First-principles data

CsCl-type AgZn | LDA | density of states within about 0.2 eV of the Fermi level 0.243 states/eV per atom | mean Fermi velocity 14.17 10⁵ m/s
bcc Ti | r²SCAN+D3(BJ)-ATM | density of states within about 0.2 eV of the Fermi level 2.168 states/eV per atom | mean Fermi velocity 3.081 10⁵ m/s
cubic CoPb2TeO6 | r2SCAN (remark: not the ground state) | density of states within about 0.2 eV of the Fermi level 0.599 states/eV per atom | spin polarisation near the Fermi level -100 % | largest spin moment on one atom 2.634 μB; vs expt.: CoPb2TeO6 (P21/c): ordered moment = 2.43 μB (for Co, at 5 K, by neutron diffraction, on a powder)
MoGeSi in Cmcm, No. 63, biaxial ε∥ = +1%, (010) plane | PBE (remark: doubtful) | density of states within about 0.2 eV of the Fermi level 0.132 states/eV per atom
SnTe in Fm-3m, No. 225, same cell size and shape as GeTe | PBE (remark: doubtful) | density of states within about 0.2 eV of the Fermi level 0.042 states/eV per atom
Ti2TaAl5 in Pmm2, No. 25 | PBE | density of states within about 0.2 eV of the Fermi level 0.467 states/eV per atom
Mn2GaAl2Ge in P4mm, No. 99 | r²SCAN+rVV10 | density of states within about 0.2 eV of the Fermi level 0.391 states/eV per atom | spin polarisation near the Fermi level -16.84 % | largest spin moment on one atom 2.378 μB
YbNi2SiGe in I4mm, No. 107, [100], [001] shear strain component = +2.25% | PBE (remark: doubtful) | density of states within about 0.2 eV of the Fermi level 0.615 states/eV per atom
FeNiPBr in P3m1, No. 156 | LDA | density of states within about 0.2 eV of the Fermi level 0.853 states/eV per atom | mean Fermi velocity 1.643 10⁵ m/s | spin polarisation near the Fermi level -40.75 % | largest spin moment on one atom 0.319 μB
SiC in P-6m2, No. 187 | PBE | density of states within about 0.2 eV of the Fermi level 0.285 states/eV per atom | mean Fermi velocity 10.76 10⁵ m/s | energy relative to the R3m structure 1305 meV/atom
LiAs in P4/mmm, No. 123 | PW91 | density of states within about 0.2 eV of the Fermi level 0.259 states/eV per atom
Pt4Pd in R-3m, No. 166, biaxial ε∥ = +1.6%, (0001) plane | rev-vdW-DF2 | density of states within about 0.2 eV of the Fermi level 1.878 states/eV per atom
ordered Ta0.5Nb0.5Te2, ultrathin sheet | PBE | density of states within about 0.2 eV of the Fermi level 0.928 states/eV per atom
LaRhGe3 in I4mm, No. 107, biaxial ε∥ = +2.4%, (110) plane | AM05 | density of states within about 0.2 eV of the Fermi level 0.322 states/eV per atom
Co2Pt2GaGe in P-6m2, No. 187, same cell size and shape as Co2Pt2SiGe | PBEsol | density of states within about 0.2 eV of the Fermi level 0.847 states/eV per atom | spin polarisation near the Fermi level -44.73 % | largest spin moment on one atom 0.843 μB
ordered W0.5Mo0.5CoAl2 in Pmm2, No. 25 | PBE (remark: not the ground state) | density of states within about 0.2 eV of the Fermi level 0.795 states/eV per atom | spin polarisation near the Fermi level 6.06 % | largest spin moment on one atom 1.009 μB